First-principles data

[LAK] Ca3In3S3ICl2 (#8) (remark: doubtful): electron effective mass = 1.02 electron masses
[r2SCAN+SOC] TaZr2Ge6 (C222): volume = 17.3 Å³ per atom
[GFN1-xTB (tight binding)] NbWSSe3 (#156): lowest optical phonon at the zone centre (negative if imaginary) = 13.62 cm⁻¹
[r2SCAN] K2TeI6 (Fm-3m): density = 4.011 g/cm³, mean distance to the nearest neighbour = 3.209 Å, lattice constant a = 11.70 Å, mean distance from the K site to its 12 nearest neighbours = 4.137 Å
[PBEsol] SrCuSeF (#129), uniaxially strained by -1% along [110]: lowest optical phonon at the zone centre (negative if imaginary) = 48.26 cm⁻¹
[r2SCAN] wolframite-type MgMoO4 (#13): static dielectric constant = 14.5; vs lab value: MgMoO4 (C2/m): static permittivity = 7.07 (ceramic, microwave frequency)
[HSEsol] MgTeO4 (#82), at the lattice parameters of MgSeO4: calculated smallest direct gap = 5.192 eV
[r2SCAN+SOC] Hf2TaW2N5 (#156), at the lattice parameters of Ti2TaW2N5: density of states within about 0.2 eV of the Fermi level = 0.262 states/eV per atom
[PET-OMAD-S (machine-learned potential)] In3AuBi4 (I-42m): elastic constant C44 = 5.29 GPa, Poisson's ratio (Hill average) = 0.455
[r2SCAN] Mn2P (P4/nmm) (remark: not the ground state; doubtful): volume = 12.3 Å³ per atom; vs lab value: Mn2P (P-62m): volume = 12.26 Å³/atom (diffraction)
[PBEsol] o-MAX TiMo2AlC2: bulk modulus = 234 GPa
[HSE06+BSE] CsLi2TeCl (#107): binding energy of the lowest direct exciton = 0.704 eV, refractive index at 589 nm with excitons = 2.183
[r2SCAN] MgZnO2 (#166): calculated smallest direct gap = 3.719 eV; vs lab value: MgZnO2 (alloy, P63mc): band gap = 4.5 eV (film)
[PBEsol] Ba2Pt2ZnCd (#12): density of states within about 0.4 eV of the Fermi level = 0.450 states/eV per atom, highest zone-centre vibration of the computed cell = 184.9 cm⁻¹, energy of mixing from BaPtZn and BaPtCd in the P63/mmc structure = -0.669 meV/atom
[BEEF-vdW] GaAl2As2Sb (Imm2) (remark: without LO-TO splitting): highest zone-center phonon = 338 cm⁻¹
[HSE06] wurtzite GaP (P63mc), at 0.5 GPa: calculated smallest direct gap = 2.217 eV; vs lab value: GaP (P63mc): band gap = 2.19 eV (nanostructure, film, 10 K, photoluminescence excitation)
[PBEsol] defect chalcopyrite ZnAl2Te4 (remark: without LO-TO splitting): highest zone-center phonon = 324 cm⁻¹
[r2SCAN] rock-salt ZrC (Fm-3m), +2% uniaxial strain along [111]: lattice constant a = 4.731 Å, density = 6.479 g/cm³, mean distance to the nearest neighbour = 2.365 Å, shortest distance from C to its first shell of neighbours = 2.365 Å, longest distance from C to its first shell of neighbours = 2.365 Å, mean transverse strain = -0.394 %; vs lab value: unstrained ZrC (NaCl type (B1), Fm-3m): a = 4.686 Å; unstrained ZrC (fcc, Fm-3m): density = 6.56 g/cm³
[LDA] H4SnN2F2 (#12): lowest optical phonon at the zone centre (negative if imaginary) = 105.0 cm⁻¹
[HSE06] CdO (#176) (remark: doubtful: it includes the strain energy of another functional's geometry): formation energy = -0.97 eV per atom; vs lab value: CdO (fcc, Fm-3m): formation enthalpy = -258.2 kJ/mol, or -1.338 eV/atom (298 K)
[HSE06] YRu2GeSi (#107) (remark: doubtful: the average over energy may be far from the value at the Fermi level itself, and can even change the other way): density of states within about 0.2 eV of the Fermi level = 0.356 states/eV per atom
[PBEsol] HfRuNiAl (#216) (remark: without LO-TO splitting): highest zone-center phonon = 285 cm⁻¹
[HSE12s] Co3Ag2Ru3 (#156) (remark: not the ground state): density of states within about 0.2 eV of the Fermi level = 0.429 states/eV per atom, spin polarisation near the Fermi level = -28.74 %, largest spin moment on one atom = 2.534 μB
[r2SCAN] Cd2OTe (I-42d), +3% biaxial strain in the (001) plane (remark: without LO-TO splitting): highest zone-center phonon = 399 cm⁻¹